Calculated properties

When U<sub>4</sub>LuO<sub>4</sub>S<sub>5</sub> (I4/mmm) is calculated with r2SCAN (remark: the magnetic order is undecided), the maximum local magnetic moment is 1.87 Bohr magnetons, the magnetization is 0.41 T, the unsigned degree of spin polarisation at E<sub>F</sub> is 92 % and the FM stabilisation energy against the most favourable competing order is 0.0 meV per magnetic atom.
We ran r2SCAN on Ag3F8 (P-1) (remark: the magnetic order is undecided) and found that its maximum local magnetic moment is 0.54 Bohr magnetons, its magnetization is 0.07 T and its FM stabilisation energy against the most favourable competing order is 0.2 meV per magnetic atom.
When Cr<sub>2</sub>FeKO<sub>8</sub> (C2/m) is calculated with r2SCAN+U, the maximum local magnetic moment is 3.99 Bohr magnetons, the magnetization is 0.00 T and the FM stabilisation energy against the most favourable competing order is -7 meV per magnetic atom.
When ZnFeO3 (P-1) is calculated with r2SCAN, the maximum local magnetic moment is 2.96 Bohr magnetons, the magnetization is 0.00 T and the FM stabilisation energy against the most favourable competing order is -97 meV per magnetic atom.
When InFeBr<sub>3</sub> (Pnma) is calculated with r2SCAN+U+rVV10, the maximum local magnetic moment is 3.60 Bohr magnetons, the magnetization is 0.00 T and the FM stabilisation energy against the most favourable competing order is -2 meV per magnetic atom.
We ran r2SCAN on CoFeW<sub>4</sub>B<sub>4</sub> (P4/m) and found that its maximum local magnetic moment is 2.27 Bohr magnetons, its magnetization is 0.00 T, its unsigned degree of spin polarisation at E<sub>F</sub> is 0.0 % and its FM stabilisation energy against the most favourable competing order is -5 meV per magnetic atom.
When PbEuSe2 (P4/mmm) is calculated with r2SCAN, the maximum local magnetic moment is 6.85 Bohr magnetons, the magnetization is 0.00 T, the unsigned degree of spin polarisation at E<sub>F</sub> is 0.0 % and the FM stabilisation energy against the most favourable competing order is -3 meV per magnetic atom.
When IrCs<sub>2</sub>Br<sub>6</sub> (Fm-3m) is calculated with r2SCAN+rVV10, the maximum local magnetic moment is 0.53 Bohr magnetons, the magnetization is 0.04 T, the unsigned degree of spin polarisation at E<sub>F</sub> is 100 % and the FM stabilisation energy against the most favourable competing order is 18 meV per magnetic atom.
When TcCrF<sub>6</sub> (I4/mmm) is calculated with r2SCAN+U, the maximum local magnetic moment is 3.08 Bohr magnetons, the magnetization is 0.00 T and the FM stabilisation energy against the most favourable competing order is -26 meV per magnetic atom.
When CsRuBr6 (R-3m) is calculated with r2SCAN+rVV10, the maximum local magnetic moment is 1.78 Bohr magnetons, the magnetization is 0.00 T and the FM stabilisation energy against the most favourable competing order is -23 meV per magnetic atom.
We ran r2SCAN on Sn<sub>3</sub>Co<sub>8</sub>Mn<sub>4</sub>Sb (Pm-3m) and found that its maximum local magnetic moment is 3.46 Bohr magnetons, its magnetization is 1.17 T, its unsigned degree of spin polarisation at E<sub>F</sub> is 56 % and its FM stabilisation energy against the most favourable competing order is 93 meV per magnetic atom. As measured, Co2MnSn0.75Sb0.25 (alloy, Fm-3m) has a saturation moment per atom of 1.265 μB (5 K, SQUID).
When NbFe<sub>2</sub>LiO<sub>6</sub> (R3) is calculated with r2SCAN+U, the maximum local magnetic moment is 3.93 Bohr magnetons, the magnetization is 0.00 T and the FM stabilisation energy against the most favourable competing order is -125 meV per magnetic atom.
We ran r2SCAN+U on FeGeO<sub>3</sub> clinopyroxene and found that its maximum local magnetic moment is 3.49 Bohr magnetons, its magnetization is 0.00 T and its FM stabilisation energy against the most favourable competing order is -3 meV per magnetic atom.
When CrBaP (P4/nmm) is calculated with r2SCAN+rVV10, the maximum local magnetic moment is 3.04 Bohr magnetons, the magnetization is 0.00 T, the unsigned degree of spin polarisation at E<sub>F</sub> is 0.0 % and the FM stabilisation energy against the most favourable competing order is -277 meV per magnetic atom.
When ReCrO<sub>3</sub>F<sub>3</sub> (P1) is calculated with r2SCAN+U, the maximum local magnetic moment is 2.42 Bohr magnetons, the magnetization is 0.00 T and the FM stabilisation energy against the most favourable competing order is -66.9 meV per magnetic atom.
We ran r2SCAN on europium platinum antimonide (EuPt<sub>2</sub>Sb) (P6<sub>3</sub>/mmc) and found that its maximum local magnetic moment is 6.68 Bohr magnetons, its magnetization is 0.92 T, its unsigned degree of spin polarisation at E<sub>F</sub> is 67 % and its FM stabilisation energy against the most favourable competing order is -5 meV per magnetic atom.
When double perovskite barium manganese tungstate (Fm$\bar{3}$m) is calculated with r2SCAN+U, the maximum local magnetic moment is 4.24 Bohr magnetons, the magnetization is 0.00 T and the FM stabilisation energy against the most favourable competing order is -8 meV per magnetic atom. In the lab, it shows an ordered moment of 4.5 μB (for Mn, give or take 0.1, at 2 K, by neutron diffraction, on a powder).
When V3Si4O10F2 (C2/m) is calculated with r2SCAN+rVV10, the maximum local magnetic moment is 2.17 Bohr magnetons, the magnetization is 0.00 T and the FM stabilisation energy against the most favourable competing order is -173 meV per magnetic atom.
When Fe3Sc2Ga3Se12 (P63) is calculated with r2SCAN (remark: the magnetic order is undecided), the maximum local magnetic moment is 3.52 Bohr magnetons, the magnetization is 0.12 T and the FM stabilisation energy against the most favourable competing order is -291 meV per magnetic atom.
We ran r2SCAN on Bi<sub>2</sub>GdO<sub>4</sub>F (R-3m) and found that its maximum local magnetic moment is 6.89 Bohr magnetons, its magnetization is 0.00 T and its FM stabilisation energy against the most favourable competing order is -1 meV per magnetic atom.
When Mn<sub>2</sub>WB<sub>2</sub> (P4<sub>2</sub>/mnm) is calculated with r2SCAN, the maximum local magnetic moment is 2.46 Bohr magnetons, the magnetization is 1.00 T, the unsigned degree of spin polarisation at E<sub>F</sub> is 5 % and the FM stabilisation energy against the most favourable competing order is 61 meV per magnetic atom.
When Mn<sub>7</sub>CaO<sub>12</sub> (Im-3) is calculated with r2SCAN+rVV10, the maximum local magnetic moment is 3.37 Bohr magnetons, the magnetization is 1.59 T, the unsigned degree of spin polarisation at E<sub>F</sub> is 100 % and the FM stabilisation energy against the most favourable competing order is 29 meV per magnetic atom.
When Mo<sub>4</sub>V<sub>2</sub>Li<sub>3</sub>O<sub>11</sub> (C2/m) is calculated with r2SCAN+U+rVV10, the maximum local magnetic moment is 1.55 Bohr magnetons, the magnetization is 0.00 T, the unsigned degree of spin polarisation at E<sub>F</sub> is 0.0 % and the FM stabilisation energy against the most favourable competing order is -94 meV per magnetic atom.
When Pt<sub>3</sub>NiKO<sub>8</sub> (R-3m) is calculated with r2SCAN+U, the maximum local magnetic moment is 1.51 Bohr magnetons, the magnetization is 0.06 T, the unsigned degree of spin polarisation at E<sub>F</sub> is 100 % and the FM stabilisation energy against the most favourable competing order is 4 meV per magnetic atom.